GaSe, two-dimensional crystal, uniaxial strain of +1.5% in the sheet plane, transverse to the shortest primitive vector by MACE-MPA-0 (machine-learned potential) => softest optical mode frequency at q = 0 (negative if unstable) 56.02 cm-1
BaTi$_{2}$HfO$_{6}$ (space group I-42m) by SevenNet-0 (machine-learned potential) => softest optical mode frequency at q = 0 (negative if unstable) -202.1 cm-1
rhombohedral LaAlO3 (space group R-3c), +0.8% uniaxial strain along [1-100] by LDA => softest optical mode frequency at q = 0 (negative if unstable) 33.35 cm-1, relative permittivity ε$_{r}$ (electronic contribution, averaged over directions) 4.738, static refractive index n(0) averaged over directions 2.177; vs observed: unstrained LaAlO3 (R-3c): refractive index = 2 (single crystal, at 611 nm); unstrained LaAlO3 (perovskite, R-3c): electronic permittivity = 4.51 (single crystal, FTIR reflectivity with factorized TO-LO fit)
Ta$_{2}$CuNiAl$_{8}$ (space group P4/mmm) by EAM (force field) => softest optical mode frequency at q = 0 (negative if unstable) -97.24 cm-1
SrMgF$_{4}$ (space group P4/mmm) by PET-MAD-S 1.6 (machine-learned potential) => softest optical mode frequency at q = 0 (negative if unstable) -59.14 cm-1
La$_{2}$MnCoSi$_{2}$ (space group P-4m2) by MACE-MPA-0 (machine-learned potential) => softest optical mode frequency at q = 0 (negative if unstable) 74.11 cm-1
YCd$_{2}$InO$_{5}$ (space group P6$_{3}$/mmc) by SevenNet-0 (machine-learned potential) => softest optical mode frequency at q = 0 (negative if unstable) 23.68 cm-1
Al2PAs (space group R3m), at 1.5 GPa by PBE => softest optical mode frequency at q = 0 (negative if unstable) 87.70 cm-1, relative permittivity ε$_{r}$ (electronic contribution, averaged over directions) 8.718
α-YAl$_{3}$ by PET-OMAD-S (machine-learned potential) => softest optical mode frequency at q = 0 (negative if unstable) 120.0 cm-1
Li$_{3}$SbO$_{4}$ (space group Pmn2$_{1}$) by RPBE => softest optical mode frequency at q = 0 (negative if unstable) 92.31 cm-1
Hg$_{5}$Se$_{2}$Te$_{3}$ (space group R3m), (001)-plane biaxial strain: +1% by Stillinger-Weber (force field) => softest optical mode frequency at q = 0 (negative if unstable) 22.43 cm-1
TaNbCo$_{4}$ (space group F-43m) by PET-OMat-S (machine-learned potential) => softest optical mode frequency at q = 0 (negative if unstable) 24.81 cm-1
Ce2NAs (space group P3m1) by PET-OMat-S (machine-learned potential) => softest optical mode frequency at q = 0 (negative if unstable) 32.47 cm-1
InAlN$_{2}$ (space group P3m1), +2% (0001) biaxial strain, out-of-plane dimension fixed by PET-OMat-S (machine-learned potential) => softest optical mode frequency at q = 0 (negative if unstable) 154.8 cm-1
HgZnSb (space group P4/nmm) by PBE => softest optical mode frequency at q = 0 (negative if unstable) 16.51 cm-1
Ca$_{3}$LaTaAl$_{3}$O$_{12}$ (space group Amm2) by MACE-MPA-0 (machine-learned potential) => softest optical mode frequency at q = 0 (negative if unstable) -129.5 cm-1